Compound  Symmetry  System  lab value  Functional  Remark  Result
intermetallic Ti₂CoZn  P4/mmm, #123  (110)-oriented surface, 6.3 Å thick film  -  r²SCAN+rVV10  -  average DOS within approximately ±0.2 eV of the Fermi level 0.787 states/eV per atom; degree of spin polarisation around EF 19.94 %; maximum site-projected spin moment 1.581 μ_B
hexagonal Sb₂Te  -  Ag substitutional on Sb (Ag_Sb) (site 3 of 3), 16.7% Ag doping  -  DFT-HSE06  -  average DOS within approximately ±0.4 eV of the Fermi level 0.435 states/eV per atom
intermetallic LiSrBi  P4/nmm, #129  -  -  HSE12  -  calculated band gap Eg 1.36 eV
zirconium niobium telluride ZrNb₂Te₆  C2/m, #12  two-dimensional crystal, layer number N = 1  -  DFT (LDA)  doubtful: the cells may differ in a second way, such as a distortion that only some of them made, so their differences needn't come from the stated change  average DOS within approximately ±0.2 eV of the Fermi level 0.748 states/eV per atom
Hf₂TeS₃Cl₄  Cm, #8  -  -  DFT (LDA)  -  calculated band gap Eg 1.28 eV
intermetallic MgTaIr₂  P4/mmm, #123  (110)-oriented surface, 8.5 Å thick film  -  DFT-r2SCAN  -  average DOS within approximately ±0.2 eV of the Fermi level 0.562 states/eV per atom
intermetallic Sc₂IrAl  Fm3̄m, #225  neutral Ir vacancy (V_Ir), vs. pure elements, 32 atoms/cell  -  DFT-PBEsol  -  formation energy E_f 2.85 eV
Y₃Te₂Se  I4/mmm, #139  (110)-oriented surface, 5.9 Å thick film  -  HISS  -  average DOS within approximately ±0.2 eV of the Fermi level 0.326 states/eV per atom
Y4In2O9  Cm  -  -  DFT (LDA)  doubtful: it includes the strain energy of another functional's geometry  enthalpy of mixing ΔH_mix from the C2/m end members Y₂O₃ and In₂O₃ 33.64 meV/atom
Ge₂OF₄  Cc, #9  neutral H interstitial defect (Hᵢ), 28-atom supercell  -  MS-PBEl  -  total spin moment ms of the cell 1 μ_B; maximum site-projected spin moment 0.385 μ_B
ordered inverse spinel magnesium orthotitanate  -  Hf substitutional on Ti (Hf_Ti), site fraction 1/4  -  DFT-HSE06  -  calculated largest gap near EF 5.269 eV; calculated energy gap between occupied and unoccupied states 5.269 eV
scandium germanide Sc₅Ge₃  Fmmm, #69  Mo substitutional on Sc (Mo_Sc) (14-fold site), site fraction 1/20  -  DFT (LDA)  -  average DOS within approximately ±0.4 eV of the Fermi level 1.031 states/eV per atom
intermetallic Nb₄Mo₃Rh  Pmmm, #47  W substitutional on Nb (W_Nb) (next to 4 Mo and 4 Rh), site fraction 1/16  -  r²SCAN+SOC  -  average DOS within approximately ±0.4 eV of the Fermi level 0.646 states/eV per atom
VCr  Imma  -  -  vdW-DF-cx  -  average DOS within approximately ±0.2 eV of the Fermi level 0.783 states/eV per atom; average Fermi velocity 4.162 10⁵ m/s
intermetallic HfPd₆Zn₅  Cmmm, #65  -  -  r²SCAN+SOC  -  average DOS within approximately ±0.4 eV of the Fermi level 0.315 states/eV per atom
magnesium copper phosphide MgCuP  P6₃mc, #186  (112̄0)-oriented surface, 3.9 Å thick film  -  DFT (LDA)  -  ionization potential 4.53 eV
intermetallic IrRh₃  Pm3̄m, #221  (111)-oriented surface, 4.4 Å thick film  -  DFT-PBEsol  -  specific surface energy 2.47 J m-2
lead titanium oxide Pb₂Ti₃O₈  C2/m, #12  (110)-oriented surface, 16.0 Å thick film  -  LDA+U  -  electron affinity 3.00 eV
TaMo2S6  Cm  -  -  rev-vdW-DF2  -  volume per atom 18.1 Å³ per atom
strontium tin sulfide SrSnS₃  R3̄, #148  -  -  DFT-HSE06  -  calculated band gap Eg 2.57 eV
hafnium titanium bismuth phosphide Hf₃TiBi₂P₂  P3m1, #156  Ge substitutional on Bi (Ge_Bi) (next to 6 Hf), site fraction 1/8  -  DFT-PBEsol  -  substitution energy -0.20 eV
WMoS₂Te₂  -  neutral S vacancy (V_S) (next to 2 Mo and 1 W) in a sheet, 36-atom supercell  -  DFT-r2SCAN  doubtful  ionization potential 4.24 eV
In₂Ga₈P₅Sb₅  Cm, #8  neutral Sb vacancy (V_Sb) (site 1 of 5), vs. pure elements, 40 atoms/cell  -  r²SCAN+SOC  doubtful: it includes the strain energy of another functional's geometry  formation energy E_f 2.46 eV
In2Te5(II)  C2/c  sheet, 2 layers  -  HSE06+D3(BJ)  -  electron affinity 4.00 eV
intermetallic Ru₃Rh  P6₃/mmc, #194  Mn substitutional on Ru (Mn_Ru), site fraction 1/18  -  DFT-HSE06  -  substitution energy -0.32 eV
14H-PbI2  P3m1  sheet, 2 layers  PbI2 (R-3m): band gap 2.8 eV (film, 2 layers, scanning tunnelling spectroscopy)  r²SCAN+rVV10  -  calculated smallest valence-to-conduction band gap at the same k-point 2.856 eV
potassium titanium sulfide KTiS₂  R3m, #160  (112̄0)-oriented surface, 7.1 Å thick film  -  DFT-HSE06  -  calculated smallest valence-to-conduction band gap at the same k-point 1.044 eV
SrLaPt2As2  P-3m1  (11-20) surface, 6.4 Å film  -  BEEF-vdW  doubtful: it includes the strain energy of another functional's geometry  specific surface energy 1.02 J m-2
CaHOAt  C2/m, #12  (010)-oriented surface, 10.4 Å thick film  -  DFT-HSE06  -  electron affinity 2.04 eV
ilmenite-type zinc metagermanate  -  Co substitutional on Zn (Co_Zn), 25% Co doping  -  DFT-HSE06  -  calculated largest gap near EF 3.623 eV; calculated energy gap between occupied and unoccupied states 3.623 eV; total spin moment ms of the cell 3 μ_B; maximum site-projected spin moment 2.675 μ_B
CuFeCl₃Br  P1, #1  -  -  DFT-r2SCAN  -  maximum site-projected spin moment 3.779 μ_B
NbCoP  P-62m  (10-10) surface, 10.4 Å film  -  DFT-r2SCAN  -  calculated band gap Eg 0.00 eV